Simulation summary

1. ScC (112) surface (Pnma, no. 62): r²SCAN work function 3.51 eV
2. Sn4RhMg (I4/mcm, no. 140): r²SCAN bulk modulus 70 GPa
3. Sn2Mn3Ge (P6/mmm, no. 191), O interstitial defect: r²SCAN binding energy of one added O atom 1.49 eV, volume that one added O atom takes up 7.7 Å³, change of the cell's net moment with one O atom added 1.85 μB
4. HfGeTe4 (Cmc21, no. 36): rev-vdW-DF2 theoretical band gap 0.23 eV; vs experiment: optical gap 0.6 eV (assuming an indirect gap, at room temperature, from a Tauc plot of absorption)